Simulation summary

1. NaBaP (P-62m): PET-OMAD-S (machine-learned potential) shear modulus (Hill average) 18.60 GPa, Young's modulus (Hill average) 47.37 GPa, elastic constant C11 52.38 GPa, elastic constant C12 26.23 GPa, elastic constant C13 22.48 GPa, elastic constant C33 67.68 GPa
2. half-Heusler ScAuSn (F-43m): HSEsol calculated smallest direct gap 1.713 eV
3. Ti3NbSi8 (Cm): vdW-DF calculated band gap 0.0 eV
4. YHfAu2Ge2 (P-3m1): hybrid DFT (HSE06) calculated band gap 0.0 eV
5. Na2PdPtP2S8 (Fmmm): DFT (PBEsol) (remark: doubtful) mean electronic relative permittivity 5.780, long-wavelength refractive index (mean over directions) 2.404
6. YNiB2 (Amm2), ε_[100] = +2.25%, uniaxial: DFT (r2SCAN) density of states within about 0.2 eV of the Fermi level 0.549 states/eV per atom, mean Fermi velocity 2.848 10⁵ m/s, energy relative to the unstrained cell 3.651 meV/atom, uniaxial stress, positive in tension 3.717 GPa
7. Cr2MoFe (Fm-3m): DFT (r2SCAN) (remark: not the ground state; doubtful; without LO-TO splitting) highest zone-center phonon 256 cm⁻¹
8. Mg2Cd2Zn2Te5S (C2): DFT (r2SCAN) (remark: without LO-TO splitting) highest zone-center phonon 310 cm⁻¹
9. CoNi7 (Fm-3m): hybrid DFT (HSE06) (remark: doubtful) lowest optical phonon at the zone centre (negative if imaginary) 158.6 cm⁻¹
10. In5GaAs2Sb4 (P3m1): PET-OMat-S (machine-learned potential) bulk modulus 40 GPa
11. HfTaAl2 (P4/mmm): PET-OMat-S (machine-learned potential) volume 18 Å³ per atom
12. YAuO2 (R-3m): DFT (r2SCAN) lattice constant a 3.555 Å, lattice constant c 18.11 Å, density 7.992 g/cm³, mean distance to the nearest neighbour 2.087 Å
13. CsSbO2 (C2/c): DFT (PBEsol) elastic Debye temperature 169.3 K
14. CaSn4 (I4/mmm): PET-MAD-S 1.6 (machine-learned potential) lowest optical phonon at the zone centre (negative if imaginary) -33.25 cm⁻¹
15. SrLaAuSTe2 (Cmcm), +1.6% biaxial strain in the (001) plane, other dimensions held: HISS calculated smallest direct gap 1.713 eV
16. scheelite-type ScVO4 (I41/a), (001) plane strained biaxially by -1.5%: r2SCANh volume 10 Å³ per atom; vs observed: unstrained ScVO4 (I41/amd): volume = 11.79 Å³/atom (296 K, diffraction)
17. CdZn2SeTe2 (I-4m2): DFT (r2SCAN) volume 29 Å³ per atom
18. CrB-type YSi (Cmcm), +0.8% uniaxial strain along [100]: DFT (r2SCAN) calculated band gap 0.0 eV; vs observed: unstrained YSi (Cmcm): band gap = 0 eV (metallic, no gap)
19. Hf2PdN (R3m): hybrid DFT (HSE06) volume 15 Å³ per atom
20. Ba4PBr5 (Immm): DFT (r2SCAN) highest zone-centre vibration of the computed cell 205.3 cm⁻¹
21. NbAuLi (Cmme): DFT (r2SCAN) density of states within about 0.2 eV of the Fermi level 0.440 states/eV per atom
22. NaLi3B2F10 (C2/m): DSH calculated band gap 14.5 eV
23. Cs4AuAgAs2 (C2/m): PBEsol+D3(BJ) volume 31 Å³ per atom
24. YCuAu2 (I4/mmm): DFT (r2SCAN) density 11.94 g/cm³, mean distance to the nearest neighbour 2.911 Å, lattice constant a 4.755 Å, lattice constant c 6.721 Å, mean distance from the Cu site to its 12 nearest neighbours 3.061 Å